Simulation summary

Formula; Symmetry; System; measured; Functional; Remark; Result
tetragonal HfPd2In intermetallic; #123; -; -; DFT-PBEsol; -; atomic volume 17.7 Å^3/atom
AgCu3Au3In; P-6m2; at 9 GPa; -; LDA (VWN); -; calculated E_gap 0.00 eV
orthorhombic PtTiGeSi; #31; -; -; MS2; doubtful: it includes the strain energy of another functional's geometry; formation enthalpy -0.43 eV atom⁻¹
Ca3In2O6; I4/mmm; -; -; DFT-PBEsol; without LO-TO splitting; highest-frequency Γ mode without LO–TO splitting 679 cm^-1
trigonal GaInBi2C2O2; #156; -; -; HLE17; -; harmonic mean of the directional hole effective masses 0.413 mₑ
triclinic C30H15IN9; #1; pressure: 1 GPa; -; r2SCAN+D3(BJ); doubtful: the cell isn't fully relaxed; largest atomic spin magnetic moment 0.096 μ_B
tetragonal Ir5CuAl4 intermetallic; #123; -; -; r2SCAN-L; -; atomic volume 13.5 Å^3/atom
cubic Au12Zn3Cu intermetallic; #229; -; -; DFT-PBEsol; -; calculated E_gap 0.00 eV
NbSnPt2S8; C2/m; -; -; DFT-HSE06; doubtful: it includes the strain energy of another functional's geometry; formation enthalpy -0.56 eV atom⁻¹
ilmenite-type SnCaO3; -; strained +2.25% in shear between [1-100] and [11-20]; unstrained SnCaO3 (R-3): band gap 4.4 eV (powder, optical absorption); M08-SO; -; calculated E_gap 7.40 eV
monoclinic HAlSeO5; #15; -; -; MACE-MPA-0 (machine-learned potential); -; formation enthalpy -1.61 eV atom⁻¹
Co2Pd2Cu; I4mm; -; -; optPBE-vdW; -; net magnetic moment μ 0.74 μB per atom
C15 Co2Y; -; -; -; DFT-PBEsol; -; lowest zone-center optical phonon frequency (negative if imaginary) 115.3 cm^-1
orthorhombic MgAsF5; #71; -; -; AM05; -; lowest zone-center optical phonon frequency (negative if imaginary) -216.8 cm^-1
hexagonal TiPdS2 (titanium palladium sulfide); #187; -; -; DFT-HSE06; -; compression modulus 98 GPa
fluorite-type PtAl2; Fm-3m; +2% uniaxial strain along [111]; -; DFT (LDA); -; "near-Fermi-level density of states (DOS, window half-width ≈ 0.2 eV) 0.393 states/eV per atom; average electron speed at the Fermi level 9.907 10⁵ m/s; strain energy 3.241 meV atom⁻¹; σ (uniaxial, tension positive) 2.737 GPa"
trigonal Zr7W6O30 (zirconium tungsten oxide); #143; -; -; MACE-MPA-0 (machine-learned potential); without LO-TO splitting; highest-frequency Γ mode without LO–TO splitting 884 cm^-1
trigonal Al6In2Sb5As3; #156; (0001)-plane biaxial strain: -0.5%; -; PET-OMAD-S (machine-learned potential); -; "strain energy 0.485 meV atom⁻¹; half-trace of the in-plane stress tensor (compression negative) -0.557 GPa"
trigonal AuCuIn2Bi4 intermetallic; #156; (0001)-plane biaxial strain: -0.5%; -; PET-OMat-S (machine-learned potential); -; "strain energy 0.198 meV atom⁻¹; half-trace of the in-plane stress tensor (compression negative) -0.215 GPa"
tetragonal In2Ni2Co2CdMg; #115; pressure: 4 GPa; -; DFT (LDA); -; net magnetic moment μ 0.00 μB per atom
Cs3GaF6; I4/mmm; -; -; DFT-r2SCAN; -; calculated direct band gap 6.521 eV
tetragonal Co2IrNi intermetallic; #123; -; -; DFT-PBEsol; -; "ρ 13.43 g/cm³; mean distance to the closest neighbouring atom 2.526 Å; cell parameter a 3.574 Å; c-axis length 3.570 Å; average distance from the Ir site to its 12 nearest neighbors 2.526 Å"
tetragonal Ir12Co2Ni intermetallic; #87; (001)-plane biaxial strain: +0.8%; -; DFT-r2SCAN; doubtful; atomic volume 13.8 Å^3/atom
zinc-blende CdS; F-43m; +2.25% shear strain between [110] and [001]; unstrained CdS (wurtzite, P63mc): hole mass 0.8 m_e; DFT-r2SCAN; -; "harmonic mean of the directional hole effective masses 0.383 mₑ; strain energy 1.035 meV atom⁻¹; shearing stress 0.581 GPa"